Calculated properties

perovskite MnLuO3, point defect Pb_Mn, with 12.5% lead; DFT-HSE06; calculated max. energy gap near EF 0.940 eV; calculated occupied-unoccupied gap 0.940 eV; net magnetic moment of the simulation cell (spin only) 27 Bohr magnetons; maximum local spin moment 3.511 Bohr magnetons; vs experiment: undoped MnLuO3 (P63cm): band gap 1.1 eV (single crystal, onset of optical conductivity)
PdK2Te2 (C2/m), point defect K_Te^0, 35 atoms/cell; DFT-HSE06; calculated max. energy gap near EF 0.565 eV; calculated occupied-unoccupied gap 0.000 eV